{"formula": "body-centered cubic V (110) surface", "case": "6.3 Å film", "xc": "GGA-PBEsol", "surface energy σ [J/m²]": 2.73, "expt.": "V (bcc, Im-3m): mean surface energy 2.5 J/m²"}
{"formula": "BaWO4", "sg": "I41/amd", "xc": "r²SCAN", "mean atomic volume [Å³ per atom]": 19.3}
{"formula": "orthorhombic GeS", "case": "two-dimensional (2D) nanosheet, 2 layers", "xc": "PBE0@PBE", "computed smallest direct gap [eV]": 2.822, "expt.": "bulk GeS (Pnma): smallest direct gap 1.59 eV (single crystal, 295 K, photoreflectance)"}
{"formula": "BeCo2O3", "sg": "Imm2", "case": "neutral missing Be atom, 30-atom cell, from the pure elements", "xc": "GGA-PBE", "remark": "doubtful", "defect formation enthalpy ΔH_f [eV]": 3.85}
{"formula": "TiCrSb2", "sg": "P-3m1", "xc": "PET-OMat-S (machine-learned potential)", "ΔH_f [eV/atom]": -0.16}
{"formula": "Nb", "sg": "Im-3m", "case": "(111) surface, 5.7 Å film", "xc": "rev-vdW-DF2", "remark": "doubtful: it includes the strain energy of another functional's geometry", "surface energy σ [J/m²]": 2.65, "expt.": "Nb (Im-3m): mean surface energy 2.1 J/m² (high temperature, printed temperature unit doubtful)"}
{"formula": "BiSb3Se2Te4", "sg": "Pm", "xc": "GGA-PBEsol", "electron effective mass [mₑ]": 0.12}
{"formula": "Ta2WSi6 (001) surface", "sg": "C222", "case": "6.6 Å film", "xc": "GGA-PBEsol", "DOS within ~0.2 eV of E_F [states/eV per atom]": 0.785}
{"formula": "alpha-Fe (001) surface", "case": "8.5 Å film", "xc": "GGA-PBEsol", "work function Φ [eV]": 4.06, "expt.": "work function 4.67 eV ((001) face)"}
{"formula": "NaCl-type CaS", "case": "P substitutional on S, 12.5% P", "xc": "GGA-PBE", "total spin magnetic moment of the cell [μ_B]": 0.906, "maximum local spin moment [μ_B]": 0.419}
{"formula": "ordered CdSe0.5Te0.5", "sg": "R3m", "case": "P substitutional on Se, 1 in 7", "xc": "PET-OMAD-S (machine-learned potential)", "energy of substitution [eV]": 1.51}
{"formula": "pyrite PdSe2 (100) surface", "case": "9.5 Å film", "xc": "r²SCAN", "DOS within ~0.2 eV of E_F [states/eV per atom]": 0.352}
{"formula": "WCuAl4 (110) surface", "sg": "Cmme", "case": "4.5 Å film", "xc": "r2SCAN+SOC", "computed energy gap [eV]": 0.00}
{"formula": "ordered AlAs0.5Sb0.5 (11-20) surface", "sg": "P3m1", "case": "8.4 Å film", "xc": "PBE0@PBE", "E_vac − E_VBM [eV]": 5.81}
{"formula": "InGaSTe", "case": "sheet", "xc": "HSE06@PBE", "remark": "doubtful", "electron affinity [eV]": 3.57}
{"formula": "wurtzite AlAs", "sg": "P63mc", "case": "(10-10) surface, 14.0 Å film", "xc": "GGA-PBE", "E_vac − E_VBM [eV]": 5.31, "expt.": "AlAs (F-43m): ionisation energy 6 eV"}
{"formula": "1T-TiSSe", "case": "two-dimensional (2D) nanosheet, 3 layers", "xc": "LDA", "electronic DOS g(E_F) [states/eV per atom]": 0.261}
{"formula": "2H-AlP (11-20) surface", "case": "5.8 Å film", "xc": "AM05", "electron affinity [eV]": 4.40}
{"formula": "fcc Au", "case": "neutral O interstitial defect, 27-atom cell", "xc": "GGA-PBE", "remark": "doubtful", "DOS within ~0.4 eV of E_F [states/eV per atom]": 0.247}
{"formula": "ScAgS2", "sg": "R3m", "case": "(11-20) surface, 3.7 Å film", "xc": "GGA-PBE", "computed smallest direct gap [eV]": 2.112}
{"formula": "InGaAsSb (11-20) surface", "sg": "P3m1", "case": "4.3 Å film", "xc": "PBE+D3", "computed smallest direct gap [eV]": 1.424}
{"formula": "WVS4", "sg": "Pmmn", "case": "two-dimensional (2D) nanosheet, 2 layers", "xc": "LDA", "electronic DOS g(E_F) [states/eV per atom]": 0.469}
{"formula": "monoclinic ZrO2", "xc": "GGA-PBEsol", "a-axis lattice constant [Å]": 5.128, "b [Å]": 5.212, "lattice parameter c [Å]": 5.296, "expt.": "a = 5.151, b = 5.212, c = 5.317 Å (high-resolution neutron powder diffraction, on the paper's own axes)"}
{"formula": "ScAl3O6 (10-10) surface", "sg": "P-3m1", "case": "10.9 Å film", "xc": "GGA-PBEsol", "computed energy gap [eV]": 3.10}
{"formula": "NiSi2 (0001) surface", "sg": "P-3m1", "case": "15.9 Å film", "xc": "GGA-PBE", "remark": "doubtful: it includes the strain energy of another functional's geometry", "surface energy σ [J/m²]": 1.41}
{"formula": "InGa2Al2Sb5", "sg": "Cm", "case": "neutral Ga-on-Al antisite defect (site 2 of 2), 30-atom cell", "xc": "GGA-PBE", "mean radial shift ⟨Δr⟩ of the defect's first neighbours (negative if inward) [Å]": -0.003, "maximum host-atom displacement Δr_max [Å]": 0.003}
{"formula": "zinc-blende Si0.5Ge0.5", "sg": "F-43m", "xc": "HSEsol", "computed energy gap [eV]": 1.04, "expt.": "Si0.5Ge0.5 (alloy, amorphous): optical gap 1.45 eV (film, hydrogenated a-Si,Ge:H, about 50 at.% Ge, glow discharge, Tauc plot)"}
{"formula": "MgZnAl4O8", "sg": "F-43m", "xc": "SevenNet-0 (machine-learned potential)", "modulus of rigidity (Hill average) [GPa]": 88.80, "polycrystalline Young's modulus (Hill) [GPa]": 229.0, "highest Gamma-point phonon wavenumber of the calculated cell [cm^-1]": 729.4, "alloy formation enthalpy from the Fd-3m parent compounds ZnAl2O4 and MgAl2O4 [meV atom⁻¹]": -2.127, "Poisson's ratio (Hill)": 0.289, "longitudinal wave speed c_L in a polycrystal [km s⁻¹]": 8.693}
{"formula": "rutile GeO2 (001) surface", "sg": "P42/mnm", "case": "5.8 Å film", "xc": "GGA-PBE", "remark": "doubtful", "surface energy σ [J/m²]": 0.91}
{"formula": "Au3CuSn4", "sg": "P2/m", "xc": "WC", "DOS within ~0.4 eV of E_F [states/eV per atom]": 0.343}
{"formula": "anatase-type IrO2 (110) surface", "case": "5.5 Å film", "xc": "LDA", "electron affinity [eV]": 5.65}
{"formula": "BiSbSeTe2", "sg": "P21/m", "case": "two-dimensional (2D) nanosheet, 1 layer", "xc": "r2SCAN+D3(BJ)", "cleavage energy [J/m²]": 0.31}